hcp Re (P6_3/mmc) by PET-OMAD-S (machine-learned potential) => Hill-averaged shear modulus GH 131.1 GPa, Young's modulus E in the Hill approximation 347.5 GPa, elastic tensor component C11 509.0 GPa, elastic tensor component C12 254.5 GPa, elastic tensor component C13 237.7 GPa, elastic tensor component C33 502.4 GPa; vs measured: shear modulus 181 GPa (hcp), Young's modulus 460 GPa (hcp, 293 K, in tension), C11 644.5 GPa (hexagonal, single crystal, 293 K, ultrasonic), C12 275.3 GPa (hexagonal, single crystal, 298 K), C13 207.8 GPa (hexagonal, single crystal, 298 K), C33 683 GPa (single crystal)